| formula | space group | system | measured | theory | remark | result |
|---|---|---|---|---|---|---|
| Ca2Os2Ge2C | C2/m | - | - | r2SCAN | doubtful: two programs disagree under PBEsol | mean distance from the Os site to its first shell of neighbours 1.867 Å |
| TiCuGaAl | Pmmm | - | - | PET-MAD-S 1.6 (machine-learned potential) | - | formation energy -0.41 eV per atom |
| Sn6SiO8 | F-43m | - | - | PBEsol | - | static dielectric constant 14.2 |
| TlNO3 | R3m | - | - | PBEsol | - | elastic constant C33 13.29 GPa; elastic constant C44 4.02 GPa; Poisson's ratio (Hill average) 0.367; longitudinal speed of sound in a polycrystal 2.140 km/s; transverse speed of sound in a polycrystal 0.981 km/s; elastic Debye temperature 128.4 K |
| Ir3V2 | Immm | at 12 GPa | - | HSE06 | without LO-TO splitting | highest zone-center phonon frequency 317 cm⁻¹ |
| B2CS | I-42d | - | - | AFQMC | - | cohesive energy 5.901 eV/atom |
| hawleyite (CdS) | - | -1% biaxial strain in the (110) plane | unstrained CdS (zincblende, F-43m): band gap 2.4 eV (300 K, direct) | PBEsol+D3 | - | calculated band gap 0.95 eV |
| RhAl2 | C2/m | - | - | r2SCAN | - | volume 14.4 Å³ per atom |
| W2SO5 | P4mm | +1% biaxial strain in the (110) plane | - | HSE06 | without LO-TO splitting | highest zone-center phonon frequency 1080 cm⁻¹ |
| Cu2SiO4 | I-42d | +0.8% biaxial strain in the (001) plane | - | r2SCAN | - | lattice constant a 7.095 Å; density 4.622 g/cm³; mean distance to the nearest neighbour 1.719 Å; shortest distance from Si to its first shell of neighbours 1.631 Å; longest distance from Si to its first shell of neighbours 1.631 Å; strain normal to the (001) plane -1.564 % |
| NiPdZn2 | P4/mmm | - | - | r2SCAN | - | density 9.572 g/cm³; mean distance to the nearest neighbour 2.572 Å; lattice constant a 3.936 Å; lattice constant c 3.313 Å; mean distance from the Zn site to its 12 nearest neighbours 2.643 Å |
| Co2SrGe2 | I4/mmm | - | - | optPBE-vdW | - | volume 17.9 Å³ per atom |
| Al2NaS3I | Cm | -0.75% biaxial strain in the (001) plane | - | r2SCAN | - | energy relative to the unstrained cell 0.660 meV/atom; mean in-plane stress, positive in tension -0.537 GPa |
| GaScSb2Te6 | R3m | - | - | rVV10 | doubtful | density of states within about 0.2 eV of the Fermi level 0.398 states/eV per atom |
| Sn2NaRbCl6 | R3 | on the lattice of KNaSn2Cl6 | - | B3PW91 | - | calculated band gap 4.31 eV |
| YNa2AgCl6 | R3 | on the lattice of KNa2YCl6 | - | HSE06 | - | calculated band gap 5.26 eV |
| HgCd3Se3Te | Cm | - | - | AM05 | - | formation energy -0.45 eV per atom |
| Al3Au4 | I4/mmm | +5.4% shear strain between [110] and [001] | - | SevenNet-0 (machine-learned potential) | - | lowest optical phonon at the zone centre (negative if imaginary) 13.12 cm⁻¹ |
| SnCu2Zr | Fm-3m | - | - | HSE12 | - | elastic constant C44 49.61 GPa; Poisson's ratio (Hill average) 0.363; longitudinal speed of sound in a polycrystal 4.553 km/s; transverse speed of sound in a polycrystal 2.110 km/s; elastic Debye temperature 278.0 K |
| tetragonal PdBi2 | - | - | volume 24.46 Å³/atom (diffraction) | LDA | - | volume 23.5 Å³ per atom |
| TlPF6 | R-3m | -0.8% biaxial strain in the (0001) plane | - | r2SCAN | - | static dielectric constant 8.1 |
| AlRu3Ti2 | P4/mmm | +1.2% biaxial strain in the (001) plane | - | r2SCAN+SOC | doubtful | density of states within about 0.2 eV of the Fermi level 0.433 states/eV per atom |
| Be5CdS4Te2 | P3m1 | - | - | PBEsol | - | elastic constant C13 36.32 GPa; elastic constant C33 172.5 GPa; elastic constant C44 33.37 GPa; Poisson's ratio (Hill average) 0.262; longitudinal speed of sound in a polycrystal 5.577 km/s; transverse speed of sound in a polycrystal 3.169 km/s |
| Cd5Mg2Se7 | R3m | - | - | HSE06 | - | formation energy -0.95 eV per atom |